ordered Hf0.25Ti0.75N (#221) by DFT (r2SCAN) => theoretical Eg 0.00 eV
K2LiGaAs2 (#64) by hybrid DFT (HSE06) => theoretical Eg 1.55 eV
InAsSe (#55) by hybrid DFT (HSE06) => theoretical Eg 1.56 eV
CsCdP (P4/nmm) by hybrid DFT (HSE06) => theoretical Eg 1.12 eV
K6SrCl8 (#225) by hybrid DFT (HSE06) => theoretical Eg 6.51 eV
Sr3MoO6 (#36) by hybrid DFT (HSE06) => theoretical Eg 2.80 eV
spinel CuAl5S8 by hybrid DFT (HSE06) => theoretical Eg 2.49 eV
Tl2Cu2SnS4 (#72) by hybrid DFT (HSE06) => theoretical Eg 1.04 eV; vs measured: band gap = 1.4 eV (powder)